Formula & Symmetry & Case & Method & Remark & Result & experiment \\
\hline
rhombohedral NiGaF6 & R-3 & - & r²SCAN+U & - & largest atom-resolved magnetic moment 2.25 μ_B; μ_0M_s 0.00 T; energy by which FM order is favored over the best competing order -4 meV per magnetic atom & - \\
cubic K3Ag3Sb2 & I-43m & - & DFT-r2SCAN & - & enthalpy of formation -0.3 eV/atom & - \\
cubic TiFe2Be & Fm-3m & - & DFT-r2SCAN & - & mean atomic volume 11 Å³ per atom & - \\
LuIrAs & P-62m & - & DFT-r2SCAN & - & bulk elastic modulus 166 GPa & - \\
cubic Cs2KTaS4 & P213 & - & DFT-HSE06 & - & mean atomic volume 36 Å³ per atom & - \\
tetragonal YMn4Al8 & I4/mmm & double counting: fixed, kelvin: 600 & PBEsol+DMFT at 600 K with a fixed double counting, paramagnetic & - & DMFT bandgap Eg in the PM phase 0.0 eV; m*/m_band (DMFT) 3.5; DMFT-calculated electronic heat capacity coefficient per f.u. 77.6 mJ/(mol K²); DMFT long-time local moment along one axis in the paramagnetic state, maximum over sites 1.8 μ_B; maximum DMFT instantaneous local moment √⟨m_z²⟩ 2.58 μ_B & - \\
tetragonal GdRu2P2 & I4/mmm & - & DFT-r2SCAN & - & magnetic moment per atom 0.0 μ_B/atom & - \\
orthorhombic HfPt & Pnma & - & DFT-r2SCAN & - & density 16.64 g cm⁻³; ΔE vs. competing phases 20 meV per atom; cohesive energy Ec 7.22 eV/atom; electronic DOS g(EF) 0.60 per eV per atom & - \\
orthorhombic RbAg2VSe4 & Pma2 & - & r²SCAN+rVV10 & - & enthalpy of formation -0.7 eV/atom & - \\
CsAlAs2S5 & C2221 & - & DFT-HSE06 & - & calculated bandgap energy 3.2 eV & - \\
hexagonal K5Lu6VO13 & P-6m2 & - & r²SCAN+U & the magnetic order is undecided & largest atom-resolved magnetic moment 1.53 μ_B; μ_0M_s 0.06 T; energy by which FM order is favored over the best competing order 0.0 meV per magnetic atom & - \\
Cs2AgBi & Cmcm & - & the RPA on the volume (on PBEsol's orbitals) & - & V0 (RPA) 42.80 Å³ per atom & - \\
HfSnS3 & Pnma & - & mBJ & - & calculated Tran–Blaha modified Becke–Johnson (TB-mBJ) electronic band gap 1.48 eV & - \\
tetragonal ZnBe2MoN4 & I-4 & - & DFT-HSE06 & - & calculated Eg (direct) 3.28 eV & - \\
RbRa2Nb3O10 & P4/mmm & - & DFT-HSE06 & - & calculated Eg (direct) 3.34 eV; calculated Eg^SOC 2.78 eV; density 6.40 g cm⁻³; ΔE vs. competing phases 14 meV per atom & - \\
rhombohedral KCuZnF6 & R-3 & - & DFT-r2SCAN & - & density 3.93 g cm⁻³; cohesive energy Ec 3.58 eV/atom & - \\
orthorhombic BaP2N4 & Imm2 & - & DFT-r2SCAN & - & density 4.58 g cm⁻³; ΔE vs. competing phases 39 meV per atom; cohesive energy Ec 5.00 eV/atom & - \\
LaMn2Ge2 & I4/mmm & - & DFT-PBEsol & - & largest atom-resolved magnetic moment 2.00 μ_B; μ_0M_s 0.00 T; abs((N_↑ − N_↓)/(N_↑ + N_↓)) at EF 0.0 %; energy by which FM order is favored over the best competing order -10 meV per magnetic atom & ordered moment = 3.13 μB (for Mn, roughly, the total of in-plane spiral and ferromagnetic components, at 28 K, by neutron diffraction, on a powder), saturation moment per atom = 0.62 μB (single crystal, 0 K, magnetization) \\
YZrO2N & P-3m1 & - & DFT-HSE06 & - & calculated bandgap energy 3.2 eV & - \\
SrMgZn & Pnma & - & DFT-PBE & - & mean atomic volume 28 Å³ per atom & - \\
monoclinic (ClO2)RuF6 & P2/c & - & r²SCAN+rVV10 & - & largest atom-resolved magnetic moment 1.57 μ_B; μ_0M_s 0.00 T; energy by which FM order is favored over the best competing order -3 meV per magnetic atom & - \\
Cs3(NO2)2(N3) & Imm2 & - & DFT-HSE06 & - & calculated bandgap energy 4.4 eV & - \\
cubic double perovskite Sr2MnMoO6 & Fm-3m & - & r²SCAN+U & - & mean atomic volume 13 Å³ per atom & Sr2MnMoO6 (P21/c): volume = 12.81 Å³/atom (diffraction) \\
tetragonal Cs2LiLuSb2 & P-4m2 & - & DFT-r2SCAN & - & enthalpy of formation -0.9 eV/atom & - \\